Calculated properties

PBEsol on HSE06 bands+SOC predicts that orthorhombic ordered Mg₀.₇₅Zn₀.₂₅S [Cmmm] has a directionally averaged electron mobility at 300 K of 127.3 cm²/(V s).
PBEsol on HSE06 bands+SOC predicts that trigonal AlAgSe₂ [P3m1] (-1.5% biaxial strain in the (0001) plane) has a directionally averaged electron mobility at 300 K of 371.6 cm²/(V s), a mean mobility of electrons parallel to the strained plane at T = 300 K of 309.9 cm²/(V s), a 300 K electron mobility, perpendicular to the plane of strain of 495.1 cm²/(V s), a 300 K hole mobility μp, avg. over crystal directions of 15.56 cm²/(V s), a mean mobility of holes parallel to the strained plane at 300 K of 18.77 cm²/(V s) and a hole mobility perpendicular to the strained plane at 300 K of 9.144 cm²/(V s).
PBEsol on HSE06 bands+SOC predicts that monoclinic ordered Sc₀.₇₅Ga₀.₂₅N [C2/m] has a directionally averaged electron mobility at 300 K of 369.7 cm²/(V s) and a 300 K hole mobility μp, avg. over crystal directions of 136.4 cm²/(V s).
PBEsol on HSE06 bands+SOC gives tetragonal Al₂GaScN₄ [P4̄2m] (-3% uniaxial strain along [001]) a directionally averaged electron mobility at 300 K of 322.1 cm²/(V s), a longitudinal electron mobility (parallel to stress, 300 K) of 327.0 cm²/(V s) and an electron mobility μe at 300 K averaged over directions normal to the stress axis of 319.7 cm²/(V s).
PBEsol on HSE06 bands+SOC gives tetragonal ZnMg₂N₂ [I4/mmm] (-2.4% biaxial strain in the (100) plane) a directionally averaged electron mobility at 300 K of 267.1 cm²/(V s), a mean mobility of electrons parallel to the strained plane at T = 300 K of 238.5 cm²/(V s), a 300 K electron mobility, perpendicular to the plane of strain of 324.3 cm²/(V s), a 300 K hole mobility μp, avg. over crystal directions of 45.59 cm²/(V s), a mean mobility of holes parallel to the strained plane at 300 K of 67.31 cm²/(V s) and a hole mobility perpendicular to the strained plane at 300 K of 2.156 cm²/(V s).
PBEsol on HSE06 bands+SOC gives zinc-blende MgSe [F4̄3m] (+2% biaxial strain in the (110) plane) a directionally averaged electron mobility at 300 K of 301.7 cm²/(V s), a mean mobility of electrons parallel to the strained plane at T = 300 K of 307.9 cm²/(V s), a 300 K electron mobility, perpendicular to the plane of strain of 289.4 cm²/(V s), a 300 K hole mobility μp, avg. over crystal directions of 24.44 cm²/(V s), a mean mobility of holes parallel to the strained plane at 300 K of 12.07 cm²/(V s) and a hole mobility perpendicular to the strained plane at 300 K of 49.18 cm²/(V s).
PBEsol on HSE06 bands+SOC predicts that 3R-InSe (at 1.5 GPa) has a directionally averaged electron mobility at 300 K of 1289 cm²/(V s), a basal-plane component of the electron mobility tensor at 300 K of 1047 cm²/(V s), an electron mobility μe in the c direction at 300 K of 1775 cm²/(V s), a 300 K hole mobility μp, avg. over crystal directions of 159.8 cm²/(V s), a hole mobility perpendicular to the c axis at 300 K of 47.26 cm²/(V s) and a μh,c (300 K) of 384.8 cm²/(V s). Experimentally, InSe (R3m) has an electron mobility of 1390 cm²/(V s) (3.2e+14 carriers per cm³, in the basal plane, 295 K, Hall mobility, Hall effect). Experimentally, InSe (phase not stated) at ambient pressure has a hole mobility of 5 cm²/(V s).
PBEsol on HSE06 bands+SOC gives 2H-SiC [P6₃mc] a directionally averaged electron mobility at 300 K of 1711 cm²/(V s), a basal-plane component of the electron mobility tensor at 300 K of 1399 cm²/(V s), an electron mobility μe in the c direction at 300 K of 2334 cm²/(V s), a longitudinal electron mobility (parallel to stress, 300 K) of 1399 cm²/(V s), an electron mobility μe at 300 K averaged over directions normal to the stress axis of 1867 cm²/(V s) and a 300 K hole mobility μp, avg. over crystal directions of 141.4 cm²/(V s). In experiments on SiC (4H, P63mc), the electron mobility is 1000 cm²/(V s) (in the basal plane), the electron mobility is 0.1 m²/(V s) (along c) and the hole mobility is 0.012 m²/(V s) (300 K, undoped). In experiments on SiC (phase not stated), the electron mobility is 1000 cm²/(V s).